DFT results

- Ag2WZrS4 in P3m1: PET-OMat-S+D3(BJ) (machine-learned potential) (remark: without LO-TO splitting) top zone-centre optical mode 412 cm⁻¹
- ZnCdSrAs2 in P3m1: SevenNet-l3i5 (machine-learned potential) (remark: without LO-TO splitting) top zone-centre optical mode 168 cm⁻¹
- HfTiN2 in P4/mmm, at 4 GPa: PET-OMat-S (machine-learned potential) (remark: without LO-TO splitting) top zone-centre optical mode 547 cm⁻¹
- Al2TeSe in R3m: DFT (LDA) (remark: without LO-TO splitting) top zone-centre optical mode 442 cm⁻¹
- GeSb2SeTe3, free-standing 2D crystal, +2% equibiaxial in-plane strain: PET-OMAD-S (machine-learned potential) (remark: without LO-TO splitting) top zone-centre optical mode 172 cm⁻¹
- double perovskite Cs2AgInF6 in Fm-3m: MACE-MPA-0 (machine-learned potential) (remark: without LO-TO splitting) top zone-centre optical mode 445 cm⁻¹
- Hg2AuBi in F-43m: PET-OMat-S (machine-learned potential) (remark: without LO-TO splitting) top zone-centre optical mode 64 cm⁻¹
- Co3IrSi4 in R3, under biaxial strain of -1% in the (0001) plane: DFT-PBE (remark: without LO-TO splitting) top zone-centre optical mode 423 cm⁻¹
- carbon in Fd-3m, +3.6% biaxial (001) strain at constant perpendicular cell length: vdW-DF-cx (remark: without LO-TO splitting) top zone-centre optical mode 1226 cm⁻¹; vs experimental value: unstrained C (diamond, Fd-3m): highest zone-centre phonon = 1332 cm⁻¹ (single crystal, T2g, Raman)
- CdMgI4, free-standing 2D crystal: DFT-r2SCAN (remark: without LO-TO splitting) top zone-centre optical mode 240 cm⁻¹
- cubic cesium lead fluoride, under biaxial strain of +1.5% in the (001) plane: PBE+D3 (remark: doubtful; without LO-TO splitting) top zone-centre optical mode 185 cm⁻¹
- PbCr3 in Pm-3n: DFT-PBEsol (remark: doubtful; without LO-TO splitting) top zone-centre optical mode 266 cm⁻¹
- C15 Al2Sc in Fd-3m: DFT-PBEsol (remark: without LO-TO splitting) top zone-centre optical mode 474 cm⁻¹
- SiGe in Pmma, at 6 GPa: SevenNet-l3i5 (machine-learned potential) (remark: without LO-TO splitting) top zone-centre optical mode 494 cm⁻¹; vs experimental value: Si0.5Ge0.5 (diamond-type random alloy, Fd-3m): highest zone-centre phonon = 490 cm⁻¹ (film, 300 K, Raman scattering)
- ZrSnO3 in R3m, under biaxial strain of -0.5% in the (0001) plane: DFT-PBEsol (remark: without LO-TO splitting) top zone-centre optical mode 594 cm⁻¹
- ScGaO3 in R32: SevenNet-l3i5 (machine-learned potential) (remark: without LO-TO splitting) top zone-centre optical mode 630 cm⁻¹
- Li3Os4Si3 in C2/m: PET-MAD-S 1.6 (machine-learned potential) (remark: without LO-TO splitting) top zone-centre optical mode 567 cm⁻¹
- NiAs-type SnCu in P63/mmc, -1.5% uniaxial strain along [0001]: DFT-PBEsol (remark: without LO-TO splitting) top zone-centre optical mode 254 cm⁻¹
- HfZr in P-6m2: DFT-PBEsol (remark: without LO-TO splitting) top zone-centre optical mode 135 cm⁻¹
- InGaN2 in R3m: PET-MAD-S 1.6 (machine-learned potential) (remark: without LO-TO splitting) top zone-centre optical mode 663 cm⁻¹
- In4Ag in P-6m2: DFT (LDA) (remark: without LO-TO splitting) top zone-centre optical mode 157 cm⁻¹
- tetragonal strontium titanate in I4/mcm, under uniaxial strain of -1% in the [001] direction: DFT-PBEsol (remark: without LO-TO splitting) top zone-centre optical mode 831 cm⁻¹; vs experimental value: unstrained SrTiO3 (cubic perovskite, Pm-3m): highest zone-centre phonon = 546 cm⁻¹ (earlier experimental reports)
- antiperovskite Sc3BPb: DFT-PBE (remark: without LO-TO splitting) top zone-centre optical mode 459 cm⁻¹
- Bi2TeSe in P3m1: SevenNet-0+D3(BJ) (machine-learned potential) (remark: without LO-TO splitting) top zone-centre optical mode 153 cm⁻¹